Mn2CoGa in F-43m, +1.6% biaxial strain in the (111) plane by DFT-r2SCAN → cell length a 5.940 angstrom, mass density 7.562 g/cm³, mean nearest-neighbour (NN) spacing 2.521 angstrom, minimum first-shell distance around Mn 2.512 angstrom, d_max from Mn to its first coordination shell 2.592 angstrom, out-of-plane strain normal to (111) -0.838 %; vs observed: unstrained Mn2CoGa (F-43m): a = 5.865 Å (X-ray diffraction)
NiAs-type TiSe in P63/mmc, no. 194 by DFT-r2SCAN → cell length a 3.427 angstrom, c lattice constant 6.747 angstrom, mass density 6.140 g/cm³, mean nearest-neighbour (NN) spacing 2.600 angstrom, minimum first-shell distance around Ti 2.600 angstrom, d_max from Ti to its first coordination shell 2.600 angstrom; vs observed: a = 3.57 Å (hP4)
ZrMoS4 in Pm, no. 6, +1.5% (001) biaxial strain by r2SCAN+D3(BJ) → cell length a 5.997 angstrom, b lattice parameter 3.388 angstrom, c lattice constant 6.265 angstrom, mass density 4.330 g/cm³, mean nearest-neighbour (NN) spacing 2.458 angstrom, minimum first-shell distance around Mo 2.435 angstrom
ordered Rb0.5K0.5AgTe in C2/m, no. 12 by DFT-HSE06 → cell length a 8.339 angstrom, b lattice parameter 4.818 angstrom, c lattice constant 10.11 angstrom, mass density 4.868 g/cm³, mean nearest-neighbour (NN) spacing 3.103 angstrom, mean separation ⟨d⟩ between potassium and its 12 closest neighbors 3.691 angstrom
Ga2SSeTe in Cm, no. 8 by DFT-r2SCAN → cell length a 12.82 angstrom, b lattice parameter 3.934 angstrom, c lattice constant 5.785 angstrom, mass density 4.708 g/cm³, mean nearest-neighbour (NN) spacing 2.384 angstrom, angle between the a and c axes of the conventional cell 113.9 degrees
MgTlCl3 in Pm-3m, no. 221 by DFT-HSE06 → cell length a 4.995 angstrom, mass density 4.463 g/cm³, mean nearest-neighbour (NN) spacing 2.705 angstrom
W2Mo3N5 in P-6m2 by DFT-PBEsol → cell length a 2.845 angstrom, c lattice constant 14.23 angstrom, mass density 12.08 g/cm³, mean nearest-neighbour (NN) spacing 2.158 angstrom
ordered Ga0.75Al0.25N in R3m, no. 160 by DFT-r2SCAN → cell length a 3.158 angstrom, c lattice constant 30.95 angstrom, mass density 5.446 g/cm³, mean nearest-neighbour (NN) spacing 1.923 angstrom
LaLuY2O6 in Pm, -1% uniaxial strain along [100] by DFT-r2SCAN → cell length a 5.810 angstrom, b lattice parameter 3.676 angstrom, c lattice constant 6.547 angstrom, mass density 6.979 g/cm³, mean nearest-neighbour (NN) spacing 2.259 angstrom, minimum first-shell distance around Y 2.174 angstrom
SrAuAs in P63/mmc by DFT-r2SCAN → cell length a 4.488 angstrom, c lattice constant 8.524 angstrom, mass density 8.030 g/cm³, mean nearest-neighbour (NN) spacing 2.846 angstrom
Cd2SnO4 in Pbam, no. 55, +1.2% (100) biaxial strain by DFT-HSE06 → cell length a 5.513 angstrom, b lattice parameter 10.09 angstrom, c lattice constant 3.233 angstrom, mass density 7.525 g/cm³, mean nearest-neighbour (NN) spacing 2.122 angstrom, minimum first-shell distance around Cd 2.243 angstrom; vs observed: Cd2SnO4 (Pbam): a = 5.546, b = 9.888, c = 3.193 Å (diffraction, on the paper's own axes)
B4PAs2Sb in Pmm2, +1% biaxial strain in the (100) plane by DFT-r2SCAN → cell length a 3.407 angstrom, b lattice parameter 3.453 angstrom, c lattice constant 9.820 angstrom, mass density 4.970 g/cm³, mean nearest-neighbour (NN) spacing 2.081 angstrom, minimum first-shell distance around P 2.031 angstrom
Sr2ZnO2Br2 in C2/m, +1% biaxial strain in the (100) plane by DFT-r2SCAN → cell length a 11.45 angstrom, b lattice parameter 4.056 angstrom, c lattice constant 7.942 angstrom, mass density 4.609 g/cm³, mean nearest-neighbour (NN) spacing 2.374 angstrom, minimum first-shell distance around O 1.789 angstrom
CsAuHgTe2 in Cmme, no. 67 by DFT-r2SCAN → cell length a 7.189 angstrom, b lattice parameter 14.71 angstrom, c lattice constant 7.181 angstrom, mass density 6.871 g/cm³, mean nearest-neighbour (NN) spacing 2.937 angstrom, mean separation ⟨d⟩ between mercury and its 4 closest neighbors 2.895 angstrom
NaAgYInI6 in R3, no. 146, -2% (0001) biaxial strain by DFT-HSE06 → cell length a 7.764 angstrom, c lattice constant 22.94 angstrom, mass density 4.559 g/cm³, mean nearest-neighbour (NN) spacing 3.090 angstrom, minimum first-shell distance around I 3.028 angstrom, d_max from I to its first coordination shell 3.543 angstrom
2H-Si0.5Ge0.5, external pressure of 1 GPa by DFT-HSE06 → cell length a 3.895 angstrom, c lattice constant 6.431 angstrom, mass density 3.959 g/cm³, mean nearest-neighbour (NN) spacing 2.390 angstrom, minimum first-shell distance around Ge 2.390 angstrom, d_max from Ge to its first coordination shell 2.406 angstrom
CdPbSeTe in P3m1 by r2SCAN+D3(BJ) → cell length a 4.365 angstrom, c lattice constant 16.40 angstrom, mass density 6.457 g/cm³, mean nearest-neighbour (NN) spacing 2.803 angstrom, minimum first-shell distance around Pb 2.840 angstrom, d_max from Pb to its first coordination shell 3.024 angstrom
MgAu2Al in Cm by DFT-r2SCAN → cell length a 9.292 angstrom, b lattice parameter 3.358 angstrom, c lattice constant 4.491 angstrom, mass density 10.88 g/cm³, mean nearest-neighbour (NN) spacing 2.675 angstrom, angle between the a and c axes of the conventional cell 104.1 degrees
YCuS2 in P3m1, no. 156 by DFT-HSE06 → cell length a 3.928 angstrom, c lattice constant 6.159 angstrom, mass density 4.369 g/cm³, mean nearest-neighbour (NN) spacing 2.421 angstrom
YLu3S8 in P1, no. 1 by DFT-r2SCAN → cell length a 4.851 angstrom, b lattice parameter 7.648 angstrom, c lattice constant 8.350 angstrom, mass density 5.487 g/cm³, mean nearest-neighbour (NN) spacing 2.483 angstrom
YLuO3 in Pnma, no. 62, +1.5% (001) biaxial strain by DFT-r2SCAN → cell length a 5.942 angstrom, b lattice parameter 8.378 angstrom, c lattice constant 5.507 angstrom, mass density 7.556 g/cm³, mean nearest-neighbour (NN) spacing 2.196 angstrom, minimum first-shell distance around Y 2.228 angstrom
ordered CaS0.5Se0.5 in R-3m, no. 166, -0.75% (0001) biaxial strain by DFT-r2SCAN → cell length a 4.086 angstrom, c lattice constant 20.29 angstrom, mass density 3.247 g/cm³, mean nearest-neighbour (NN) spacing 2.885 angstrom, minimum first-shell distance around Ca 2.868 angstrom, d_max from Ca to its first coordination shell 2.937 angstrom
delafossite AgAlO2 in R-3m, no. 166 by DFT-r2SCAN → cell length a 2.880 angstrom, c lattice constant 18.39 angstrom, mass density 6.293 g/cm³, mean nearest-neighbour (NN) spacing 1.966 angstrom, minimum first-shell distance around Al 1.917 angstrom, d_max from Al to its first coordination shell 1.917 angstrom; vs observed: a = 2.89, c = 18.27 Å (3-layer polytype, powder)
Ba2Ga3Si in P6/mmm, no. 191, -3% (11-20) biaxial strain by DFT-r2SCAN (remark: doubtful: two programs disagree under PBEsol) → cell length a 8.499 angstrom